* L12 trinickel silicide: r2SCAN (remark: without LO-TO splitting) ω_max(Γ) 338 cm⁻¹
* ordered CuIn₀.₅Al₀.₅Te₂ (I-4), p-type carriers: HSE06 + spin-orbit coupling maximum power factor divided by relaxation time at 300 K 5.5 ×10¹⁰ W/(m K² s), maximum power factor divided by relaxation time at 600 K 18 ×10¹⁰ W/(m K² s), maximum power factor divided by relaxation time at 900 K 35 ×10¹⁰ W/(m K² s)
* NbGe (P2₁3): r2SCAN mean phonon frequency ⟨ω⟩ for Nb atoms 180 cm⁻¹, mean phonon frequency ⟨ω⟩ for Ge atoms 173 cm⁻¹
* gamma-zinc chloride, CB electrons: HSE06 + spin-orbit coupling maximum power factor divided by relaxation time at 300 K 2.5 ×10¹⁰ W/(m K² s), maximum power factor divided by relaxation time at 600 K 7.0 ×10¹⁰ W/(m K² s), maximum power factor divided by relaxation time at 900 K 13 ×10¹⁰ W/(m K² s)
* HfZrTiPd₄As₄ (Pm): r²SCAN + spin-orbit coupling (remark: The undoped crystal's own electrons and holes change the coefficient by 10 μV/K or more up to 10²⁰ per cm³ at 300 K, up to 10²¹ at 600 K and up to 10²¹ at 900 K, and the second set's often at heavier doping and lower temperature too. Those values hang on the overlap, and on giving electrons and holes the same relaxation time. r2SCAN can close a real gap. HSE06 gives these bands no gap) intrinsic S at T = 300 K along the principal axis with the smallest σ -18 uV/K, intrinsic S at T = 600 K along the principal axis with the smallest σ -25 uV/K, intrinsic S at T = 900 K along the principal axis with the smallest σ -27 uV/K
* BaVF₇ (P2₁/m): r2SCAN average on-site force constant of Ba 94 N/m, average on-site force constant of V 607 N/m, average on-site force constant of F 144 N/m
* Ga₄BiAs₃ (P-43m): r²SCAN+rVV10 rms atomic displacement of gallium per Cartesian direction at 0 K 0.044 Å, rms atomic displacement of bismuth per Cartesian direction at 0 K 0.034 Å, rms atomic displacement of arsenic per Cartesian direction at 0 K 0.041 Å
* CoAsS (P213): r2SCAN mean atomic volume 14 A^3/atom; vs experiment: CoAsS (Pca21): volume = 14.49 Å³/atom (diffraction)
* Zr₂Pd₂AlBi (I-42d): r2SCAN optical dielectric constant 20.2, ionic contribution to the dielectric constant 4.39, refr. index 4.50, birefringence 0.033, sub-bandgap reflectance 0.405, electronic contribution to the polarizability 26.3 Å³ per formula unit
* Ag₂MgSiTe₄ (I-42m): r²SCAN+rVV10 rms atomic displacement of silver per Cartesian direction at 298 K 0.187 Å, rms atomic displacement of magnesium per Cartesian direction at 298 K 0.154 Å, rms atomic displacement of silicon per Cartesian direction at 298 K 0.116 Å, rms atomic displacement of tellurium per Cartesian direction at 298 K 0.138 Å
* ordered In₀.₅Al₀.₅F₂ (C2/c), CB electrons: r²SCAN + spin-orbit coupling maximum power factor divided by relaxation time at 300 K 19 ×10¹⁰ W/(m K² s), maximum power factor divided by relaxation time at 600 K 36 ×10¹⁰ W/(m K² s), maximum power factor divided by relaxation time at 900 K 56 ×10¹⁰ W/(m K² s)
* orthorhombic Sb2Se3 (Pnma): HSE06 + spin-orbit coupling Seebeck coefficient S of the undoped material at 900 K -381 uV/K
* Li₃Zn₂SbO₆ (C2/m), p-type carriers: r²SCAN + spin-orbit coupling thermoelectric power (TEP) at 900 K with doping of 1e+18 per cubic centimetre 888 uV/K, thermoelectric power (TEP) at 900 K with doping of 1e+19 per cubic centimetre 690 uV/K, thermoelectric power (TEP) at 900 K with doping of 1e+20 per cubic centimetre 492 uV/K, thermoelectric power (TEP) at 900 K with doping of 1e+21 per cubic centimetre 296 uV/K
* Ni₂FeSe₄ (C2/m): r2SCAN net magnetization 0.3 μ_B/atom
* Co₂GeS₄ (Fd-3m), T = 600 K: r2SCAN cubic-to-harmonic force ratio in percent at classical thermal displacements 29, percent 4-phonon contribution to τ⁻¹ of heat-carrying phonons 7, wave-like tunneling share of κ_L in percent 19
* orthorhombic beryllium silicon nitride: r2SCAN Fröhlich binding energy for holes 228 meV, electron Fröhlich polaron binding energy 108 meV
* SrAl4Sb2O12 (I4/m), at 600 K: r2SCAN lattice contribution to the thermal conductivity 3.1 W m-1 K-1, isotope-pure lattice thermal conductivity (LTC) 3.1 W m-1 K-1, phonon thermal conductivity for a grain size of 100 nm 2.7 W m-1 K-1, phonon thermal diffusivity 0.93 mm²/s, heat capacity at constant volume (C_v) 3.36 MJ/(m³ K), heat-capacity-weighted mean anharmonic linewidth relative to frequency (%) 2.6
* Ag6V2O5(AsO4)2 (C2/c): r2SCAN average on-site force constant of Ag 60 N/m, average on-site force constant of V 609 N/m, average on-site force constant of As 718 N/m, average on-site force constant of O 231 N/m
* MgTiSiO₅ (Cc): r2SCAN rms displacement of Si along the a axis at 298 K 0.062 Å, rms displacement u_rms of Si along [010] at T = 298 K 0.058 Å, √⟨u_c²⟩ of Si at 298 K 0.068 Å, rms displacement of O along the a axis at 298 K 0.083 Å, rms displacement u_rms of O along [010] at T = 298 K 0.078 Å, √⟨u_c²⟩ of O at 298 K 0.087 Å
* Ca₃Ge₂P₄ (P2₁/c), p-type carriers: r²SCAN + spin-orbit coupling (remark: The undoped crystal's own electrons and holes change the coefficient by 10 μV/K or more up to 10¹⁸ per cm³ at 900 K, and the second set's often at heavier doping and lower temperature too. Those values hang on the gap, and on giving electrons and holes the same relaxation time. r2SCAN usually makes a gap too narrow. HSE06 gives these bands a gap of 1.37 eV) maximum power factor divided by relaxation time at 300 K 3.4 ×10¹⁰ W/(m K² s), maximum power factor divided by relaxation time at 600 K 8.1 ×10¹⁰ W/(m K² s), maximum power factor divided by relaxation time at 900 K 14 ×10¹⁰ W/(m K² s)
* trigonal yttrium oxyfluoride: r2SCAN specific heat at constant volume at 298 K 0.498 J g⁻¹ K⁻¹
* MgPt₃O₆ (Cmmm): r2SCAN rms displacement of O along the a axis at 298 K 0.065 Å, rms displacement u_rms of O along [010] at T = 298 K 0.066 Å, √⟨u_c²⟩ of O at 298 K 0.068 Å
* DyCuS₂ (Pnma): r2SCAN ω_max 369 cm⁻¹, zone-center wavenumber ν_LO of the highest longitudinal mode 369 cm⁻¹, mean phonon frequency 175 cm⁻¹, θ_D (from mean phonon frequency) 336 K, maximum phonon gap width Δω_max 43 cm⁻¹, zero-point energy (ZPE) 32.6 meV atom⁻¹
* LaAlTe₂ (Pm): r²SCAN+rVV10 rms atomic displacement of lanthanum per Cartesian direction at 298 K 0.083 Å, rms atomic displacement of aluminum per Cartesian direction at 298 K 0.113 Å, rms atomic displacement of tellurium per Cartesian direction at 298 K 0.092 Å
* Cs₂Rb₂ZnBi₂ (R-3m): r²SCAN+rVV10 vibrational Helmholtz energy A_vib at 50 K 8 meV atom⁻¹, vibrational Helmholtz energy A_vib at 100 K -6 meV atom⁻¹, vibrational Helmholtz energy A_vib at 200 K -50 meV atom⁻¹, vibrational Helmholtz energy A_vib at 298 K -106 meV atom⁻¹, vibrational Helmholtz energy A_vib at 600 K -322 meV atom⁻¹, vibrational Helmholtz energy A_vib at 1000 K -669 meV atom⁻¹
* vanadium(IV) sulfate (C2/m): r²SCAN+U+rVV10 (remark: without LO-TO splitting) ω_max(Γ) 1365 cm⁻¹
* NiCr2Se4 (C2/m): r2SCAN mean phonon frequency 172 cm⁻¹, θ_D (from mean phonon frequency) 331 K, maximum phonon gap width Δω_max 19 cm⁻¹, zero-point energy (ZPE) 32.1 meV atom⁻¹, specific heat at constant volume at 298 K 0.342 J g⁻¹ K⁻¹
* ordered BeSiAs₁.₅P₀.₅ (C2), p-type carriers: HSE06 + spin-orbit coupling thermoelectric power (TEP) at 600 K with doping of 1e+18 per cubic centimetre 575 uV/K, thermoelectric power (TEP) at 600 K with doping of 1e+19 per cubic centimetre 380 uV/K, thermoelectric power (TEP) at 600 K with doping of 1e+20 per cubic centimetre 202 uV/K, thermoelectric power (TEP) at 600 K with doping of 1e+21 per cubic centimetre 78 uV/K
* MgMnF₆ (R-3): r²SCAN+U and HSE06 highest longitudinal-optic (LO) polar mode frequency 743 cm⁻¹
* AuGa₅Te₈ (C2): HSE06 + spin-orbit coupling Seebeck coefficient S of the undoped material at 300 K -302 uV/K, Seebeck coefficient S of the undoped material at 600 K -205 uV/K, Seebeck coefficient S of the undoped material at 900 K -156 uV/K
* CaLaCrTaO6 (Pc): r²SCAN+U and HSE06 (remark: signs depend on the cell's orientation) piezoelectric stress coefficient e31 -0.06 C/m2, piezoelectric stress coefficient e32 0.05 C/m2, piezoelectric stress coefficient e33 -0.27 C/m2, piezoelectric stress coefficient e35 -0.06 C/m2
* MgIn₂SnO₆ (R3): r2SCAN static k value 11